DFT results

Calculations on PtTe in R-3m ((0001) plane strained biaxially by +2%, remaining dimensions unchanged) with PBE+rVV10L yield a calculated band gap Eg of 0.00 eV. Experimentally, unstrained PtTe (R-3m) has a band gap of 0 eV (a metal, no gap). Calculations on wurtzite AlP in P63mc (+2% uniaxial strain along [1-100]) with r2SCAN yield a static dielectric constant ε0 of 9.7. Experimentally, unstrained AlP (F-43m) has a static permittivity of 9.8 (300 K).